DFT results

[optB88-vdW] CdCoS2 (No. 160): magnetic moment = 0.54 μB per atom
[PBE] zinc-blende scandium(III) nitride (No. 216): Poisson's ratio (Hill average) = 0.353, longitudinal speed of sound in a polycrystal = 7.724 km/s, transverse speed of sound in a polycrystal = 3.681 km/s, elastic Debye temperature = 504.4 K; vs lab value: ScN (Fm-3m): Debye temperature = 721 K
[LDA] F12SnTl4V (No. 164) (remark: doubtful): density of states within about 0.4 eV of the Fermi level = 0.212 states/eV per atom, spin polarisation near the Fermi level = 99.40 %
[LDA] AlCo2W (No. 225), spins ferromagnetic: computed band gap = 0.00 eV
[WC] B4Ga3InO12 (No. 155), -2.4% biaxial strain in the (0001) plane: computed smallest direct gap = 2.746 eV
[vdW-DF-cx] MnFeCoNi (Pmm2): density of states within about 0.2 eV of the Fermi level = 1.220 states/eV per atom, mean Fermi velocity = 2.240 10⁵ m/s, spin polarisation near the Fermi level = 27.73 %, largest spin moment on one atom = 2.173 μB
[PET-OMAD-S (machine-learned potential)] CGeSi2 (No. 115), +2% biaxial strain in the (001) plane: energy relative to the unstrained cell = 6.583 meV/atom, mean in-plane stress, positive in tension = 3.181 GPa
[r2SCAN+D3(BJ)] bismuthinite (Bi2S3) (Pnma), -1.2% biaxial strain in the (001) plane: energy relative to the unstrained cell = 1.890 meV/atom, mean in-plane stress, positive in tension = -0.979 GPa
[PBE] ordered Ba0.5Ca0.5Al4 (No. 65): formation energy = -0.21 eV per atom
[RPBE] B2 CoFe (No. 221), -2% uniaxial strain along [110]: volume = 11.9 Å³ per atom; vs lab value: unstrained CoFe (Pm-3m): volume = 11.66 Å³/atom (diffraction)
[PBE] B6Co9Fe12Ga2 (No. 225): formation energy = -0.21 eV per atom
[PBE] Fe3CoB2 (Fmm2), +2.4% uniaxial strain along [010], other dimensions held: mean distance to the nearest neighbour = 2.149 Å, shortest distance from Co to its first shell of neighbours = 2.175 Å, longest distance from Co to its first shell of neighbours = 2.712 Å